PET-OMAD-S (machine-learned potential) predicts that GaInZn₄Sr₂Ge₂ (#38) has an E_f of -0.37 eV/atom.
DFT (PBEsol) gives Pb₃SnSSe₃ (#160) an E_f of -0.52 eV/atom.
AM05 predicts that Ga₂AlLaO₆ (#148) has an E_f of -2.55 eV/atom.
LAK predicts that Mo₃S₂Se₄ (#164) (remark: doubtful: it includes the strain energy of another functional's geometry) has an E_f of -0.47 eV/atom.
DFT-LDA gives LaCoC2 (Amm2) an E_f of -0.31 eV/atom.
optB86b-vdW gives Ga₂RhIn₃ (#71) (remark: doubtful: it includes the strain energy of another functional's geometry) an E_f of -0.14 eV/atom.
N12 predicts that HgAg₂GeTe₄ (#121) has an E_f of -0.08 eV/atom.
HSE06 hybrid DFT gives FeCrV₂ (#225) an E_f of 0.28 eV/atom.
r2SCAN meta-GGA predicts that MgGa2Se4 (I-4) has an E_f of -0.94 eV/atom.
AM05 gives GaAg₂SrSi (#107) an E_f of -0.33 eV/atom.
PET-MAD-S 1.6 (machine-learned potential) predicts that ordered Sc₀.₅In₀.₅N (#141) has an E_f of -1.06 eV/atom.
DFT (PBEsol) gives In₂AgAuCu (#156) an E_f of -0.05 eV/atom.
DFT (PBEsol) predicts that SrBaSbI (#160) has an E_f of -1.45 eV/atom.
r2SCAN meta-GGA gives VPd2Au (Fmmm) an E_f of -0.28 eV/atom.
DFT (PBEsol) predicts that antifluorite sodium selenide (#225) has an E_f of -1.04 eV/atom. Measurements on it find a formation enthalpy of -342 kJ/mol (298 K, thermochemical tables).
r2SCAN meta-GGA gives HgCd₄S₃Se₂ (#44) an E_f of -0.68 eV/atom.
DFT (PBEsol) predicts that TiNiAl2 (P4/mmm) has an E_f of -0.49 eV/atom.
BEEF-vdW gives AlAgSTe (#9) an E_f of -0.56 eV/atom.
DFT (PBEsol) gives AuRb₃I₂ (#71) an E_f of -1.10 eV/atom.
MS-B86bl gives TiP-type hafnium phosphide an E_f of -1.30 eV/atom.
r2SCAN meta-GGA predicts that CsBaCO3F (P-6m2) has an E_f of -2.60 eV/atom.
vdW-DF3-opt1 predicts that AuPSeS (#1) has an E_f of -0.09 eV/atom.
DFT (PBEsol) predicts that Al₂MgSe₄ (#121) has an E_f of -0.93 eV/atom.
HSE06+D3(BJ) gives Y3C2 (R-3m) an E_f of -0.42 eV/atom.
r2SCAN meta-GGA predicts that AlGa₅NP₅ (#8) has an E_f of -0.46 eV/atom.
DFT (PBEsol) predicts that Al₂GaAsN₂ (#156) has an E_f of -0.66 eV/atom.
DFT (PBEsol) gives calcium hexafluorosilicate (#225) an E_f of -3.53 eV/atom. Measurements on CaSiF6 (tetragonal) find a formation enthalpy of -2824 kJ/mol (298.15 K).
DFT-LDA gives BiNiY (#194) an E_f of -0.62 eV/atom.
PET-MAD-S 1.6 (machine-learned potential) predicts that Al₃W₂ (#83) has an E_f of -0.02 eV/atom.
MACE-MPA-0 (machine-learned potential) predicts that In₂Ag₂TeSe₃ (#5) has an E_f of -0.41 eV/atom.
r2SCAN meta-GGA predicts that SnGeO₃ (#160) has an E_f of -1.41 eV/atom.
DFT (PBEsol) gives ordered Sn₀.₃₇₅Ge₀.₂₅Si₀.₃₇₅ (#156) an E_f of 0.16 eV/atom.